Calculated properties

Experiment gives Ga1 Li2 (Cmcm) a = 4.562, b = 9.542, c = 4.364 Å (X-ray diffraction, on the paper's own axes). With r²SCAN, we obtain for Ga1 Li2 in Cmcm, #63 (biaxially strained by +1% in the (010) plane) (remark: doubtful) a cell parameter along the b axis of 9.277 Å, a mean nearest-neighbour (NN) spacing of 2.635 Å, a shortest Li–neighbor distance in the first coordination shell of 2.647 Å and a (010) out-of-plane strain of -0.644 %.
Calculations on Cu1 O3 Si1 in Pmn2_1, #31 (at a pressure of 2 GPa) with r²SCAN (remark: doubtful) yield a cell parameter along the b axis of 4.319 Å.
In experiments on NaOH (Cmcm), b = 11.378 Å (294 K, X-ray diffraction, on the paper's own axes). With PBE, we obtain for alpha-NaOH in Cmcm (remark: doubtful) a cell parameter along the b axis of 11.56 Å.
Calculations on NaFeO2 in C2/m (+1% biaxial strain in the (001) plane) with PBEsol (remark: doubtful) yield a cell parameter along the b axis of 2.980 Å, a mean nearest-neighbour (NN) spacing of 2.097 Å, a shortest O–neighbor distance in the first coordination shell of 2.009 Å and a first-shell O bond distance (max.) of 2.109 Å.
With PBE, we obtain for ordered GeS0.5Te0.5 in Cm, #8 a cell parameter along the b axis of 4.034 Å, a lattice constant c of 6.893 Å, a density of 5.103 g/cm³, a mean nearest-neighbour (NN) spacing of 2.598 Å, a β (conventional cell) of 108.6 ° and a shortest Ge–neighbor distance in the first coordination shell of 2.493 Å.
With PBEsol, we obtain for As1 Na1 in P2_12_12_1, #19 (at a pressure of 4 GPa) (remark: doubtful: the cell may not be fully relaxed) a cell parameter along the b axis of 5.915 Å and a lattice constant c of 10.03 Å.
Calculations on As1 Cl1 Cu1 Ga1 in I2_12_12_1, #24 with PBE (remark: doubtful) yield a cell parameter along the b axis of 5.955 Å.
Calculations on Ga1 S6 Ti2 Tl1 in Pmm2, #25 (biaxially strained by +0.8% in the (001) plane) with PBEsol (remark: doubtful) yield a cell parameter along the b axis of 9.492 Å, a lattice constant c of 4.946 Å, a mean nearest-neighbour (NN) spacing of 2.334 Å, a shortest Ti–neighbor distance in the first coordination shell of 2.133 Å and a first-shell Ti bond distance (max.) of 2.583 Å.